Calculated properties

In the lab, CdSnO3 (Pnma) shows a band gap of 3.0 eV (powder).
Task: estimate the DFT (LDA) result for CdSnO₃ (space group R-3c, No. 167).
Answer: calculated electronic band gap 0.7 eV

Task: estimate the PBEsol+D3 result for In₄Al₂NAs₅ (space group P3m1, No. 156) (-3% biaxial strain in the (0001) plane).
Answer: calculated electronic band gap 0.0 eV

Task: estimate the DFT-PBEsol result for BaZnSi (space group P6₃/mmc, No. 194) (+2.4% biaxial strain in the (10-10) plane).
Answer: calculated electronic band gap 0.0 eV

Task: estimate the vdW-DF-C09 result for ZrTiSe4 (space group P2/m).
Answer: calculated electronic band gap 0.0 eV

Q: What does DFT-PBEsol give for AgSbO₂ (space group R-3m, No. 166)?
A: The calculated electronic band gap is 0.0 eV.

Q: What does DFT-HSE06 give for Ta₄MoRuC₂N₄ (space group Cm, No. 8) (+0.5% biaxial strain in the (001) plane)?
A: The calculated electronic band gap is 0.0 eV.

Task: estimate the PBEsol+DMFT result for CrAu₅ (space group C2/m, No. 12).
Answer: calculated electronic band gap 0.0 eV

In experiments on unstrained Ti3Al (P63/mmc), the band gap is 0 eV (metallic, no gap).
Q: What does LDA (VWN) give for α2-Ti₃Al (-1.2% biaxial strain in the (10-10) plane)?
A: The calculated electronic band gap is 0.0 eV.

In experiments on CH6BF4N3 (R3m) at ambient pressure, the optical gap is 6.42 eV (UV transmission cut-off edge).
Q: What does HSE06+D3 give for CH₆BF₄N₃ (space group R3m, No. 160) (at 6 GPa)?
A: The calculated electronic band gap is 7.3 eV.

Q: What does TASK give for AlSbSSe3 (space group P1)?
A: The calculated electronic band gap is 2.0 eV.

As measured, TaSeS (1T, P-3m1) has a band gap of 0 eV (a metal, no gap).
Task: estimate the rev-vdW-DF2 result for TaSeS (space group P-3m1, No. 164).
Answer: calculated electronic band gap 0.0 eV

Q: What does DFT-HSE06 give for Mn3Sn2 (space group Pnma) (-2.25% biaxial strain in the (001) plane)?
A: The calculated electronic band gap is 0.0 eV.

Q: What does DFT-PBEsol give for Pb2Te5 (space group C2/m) (on the lattice of Sn2Te5)?
A: The calculated electronic band gap is 0.0 eV.

Q: What does DFT-PBEsol give for Ca5In4Sn (space group P4/mmm)?
A: The calculated electronic band gap is 0.0 eV.

Task: estimate the DFT-HSE06 result for TlCdCrBr6 (space group P312).
Answer: calculated electronic band gap 2.5 eV

Q: What does DFT-HSE06 give for HfMoCo₂Si₄ (space group Pmmm, No. 47)?
A: The calculated electronic band gap is 0.0 eV.

Task: estimate the HISS result for ordered CaNiSi₀.₇₅Ge₀.₂₅ (space group R3, No. 146) (+3% biaxial strain in the (0001) plane).
Answer: calculated electronic band gap 0.0 eV

Q: What does MS0 give for LaAuSe (space group P4/nmm, No. 129)?
A: The calculated electronic band gap is 0.4 eV.

Task: estimate the DD-r²SCANH result for C₁₄H₁₆N₂Se₆ (space group P-1, No. 2) (at 4 GPa).
Answer: calculated electronic band gap 1.5 eV

Q: What does DFT-r2SCAN give for ZrW₂CrN₂ (space group P4mm, No. 99)?
A: The calculated electronic band gap is 0.0 eV.

Q: What does SCAN+rVV10 give for Sc₂Cr₂CSi₂ (space group C2/m, No. 12) (at 16 GPa)?
A: The calculated electronic band gap is 0.0 eV.

Task: estimate the DFT (LDA) result for ordered In₀.₃₇₅Al₀.₆₂₅As₀.₃₇₅Sb₀.₆₂₅ (space group R3m, No. 160) (on the lattice of Ga3Al5As3Sb5).
Answer: calculated electronic band gap 0.0 eV

Q: What does MN15-L give for Sr₂HfNbO₆ (space group P4/mmm, No. 123)?
A: The calculated electronic band gap is 0.0 eV.

Task: estimate the v2-sregTM result for Sr₂VNbO₆ (space group C2/m, No. 12) (no spin).
Answer: calculated electronic band gap 0.0 eV

Q: What does DFT-HSE06 give for Hf2AuAs4 (space group P-4m2) (on the lattice of Hf2CuAs4)?
A: The calculated electronic band gap is 0.0 eV.

Q: What does PBEsol+DMFT give for HfVSn₂S₈ (space group P3m1, No. 156) (+1% biaxial strain in the (0001) plane)?
A: The calculated electronic band gap is 0.0 eV.

Q: What does DFT-HSE06 give for VRe₇ (space group P4/mmm, No. 123) (on the lattice of VW7)?
A: The calculated electronic band gap is 0.0 eV.

Task: estimate the DFT-HSE06 result for Sr₃WO₆ (space group C2/m, No. 12) (-1% biaxial strain in the (010) plane).
Answer: calculated electronic band gap 4.5 eV

Measurements on C22F14 (P21/c) find a band gap of 2.5 eV (film, 10 nm).
Q: What does DFT (LDA) give for C₂₂F₁₄ (space group P2₁/c, No. 14) (-1% biaxial strain in the (010) plane)?
A: The calculated electronic band gap is 0.6 eV.

Q: What does GAM give for Sc₂Te₃ (space group Fddd, No. 70) (+1.2% shear strain between [100] and [001])?
A: The calculated electronic band gap is 0.3 eV.

Experiment gives unstrained CuGa0.5Al0.5O2 (alloy, R-3m) a band gap of 2.84 eV (optical absorption).
Task: estimate the DFT-r2SCAN result for ordered CuGa₀.₅Al₀.₅O₂ (space group P-3m1, No. 164) (-0.8% biaxial strain in the (0001) plane).
Answer: calculated electronic band gap 1.7 eV

Task: estimate the evGW0@PBEsol result for BaMgAsF (space group P4/nmm).
Answer: calculated electronic band gap 2.6 eV